r2SCAN+U+rVV10 run on cupric nitrate (Cu(NO3)2) in No. 36 finished: magnetization M = 0.00 μ_B/atom
a learned potential, on a structure that the potential relaxed and DFT didn't run on TiCl3F in No. 88 finished: mean atomic volume of the structure optimised with a machine-learned potential and not with DFT = 22.94 A^3/atom, MLIP formation energy (MLIP-relaxed structure, no DFT relaxation) = -2.122 eV per atom, energy relative to competing phases from a machine-learning potential, on a geometry optimized with the potential but not with DFT = 42 meV atom⁻¹
r2SCAN+rVV10 run on ZnNa2SiSe3S in No. 7 finished: E_f = -0.97 eV per atom
r2SCAN+rVV10 run on KVO2(SO4)·3H2O in No. 4 finished: theoretical density = 2.49 g cm⁻³, decomposition energy (negative if stable) = 1 meV atom⁻¹, atomization energy per atom = 4.30 eV per atom
DFT (r2SCAN) run on GaCoHf(11-21) surface in No. 189 (remark: on the HfCo side of (11−21), next to Co, Ga and Hf) finished: r2SCAN dissociative adsorption energy of N2 (adjacent fragments) = -2.75 eV
DFT (r2SCAN) run on Dy5AsS5 in No. 12 finished: theoretical density = 6.74 g cm⁻³, decomposition energy (negative if stable) = 1 meV atom⁻¹, total DOS at the Fermi energy = 0.25 per eV per atom
DFT (r2SCAN) run on AlGaTlRbS4 in No. 15 finished: magnetization M = 0.00 μ_B/atom
DFT (r2SCAN) run on In2HgCu2S5 in No. 8 finished: E_f = -0.55 eV per atom
DFT (r2SCAN) run on CsTi15O6N12 in P-31m finished: mean specific surface energy of the Wulff polyhedron = 0.63 J/m², Wulff area fraction of the main facet family = 65 %, degree of flatness of the equilibrium particle shape = 3.85, elongation ratio of the Wulff shape = 1, sphericity of the Wulff shape = 0.66, formation energy of a 5 nm nanoparticle = -2.195 eV per atom
DFT (r2SCAN) run on Ni4MnPr in No. 216 (remark: 4f moments left out) finished: maximum on-site magnetic moment = 4.23 μB, Js = 0.78 T, absolute value of the spin polarization at EF = 71 %, energy change from FM to the most stable non-FM ordering = 34 meV per magnetic atom
DFT-PBEsol run on Sn7Ga16NiO40 in No. 25 finished: mean atomic volume = 11.8 A^3/atom
hybrid DFT (HSE06) run on WTaKO6 in No. 9 finished: theoretical band-gap energy = 3.75 eV
r2SCAN+rVV10 run on RbSbTe2 in No. 166 finished: K0 = 30 GPa
DFT (r2SCAN) run on ZnBeGe2As4 in No. 82 finished: K0 = 73 GPa
a Pourbaix diagram (r2SCAN, with tabulated energies of ions and oxides) run on Mo2W2Ta in No. 139, pH: 0 finished: ΔG_pbx (pH 0, 0.3 V) = 2.62 eV per atom, fraction of non-O, non-H atoms dissolved or released as gas at pH 0 and 0.3 V = 40 %, volume of oxygen-bearing solid decomposition products relative to the original volume at 0.3 V and pH 0 = 1.9
DFT (r2SCAN) run on Zn2PbAg3O6 in No. 12, neutral O vacancy defect, O-rich finished: ΔEf = 1.19 eV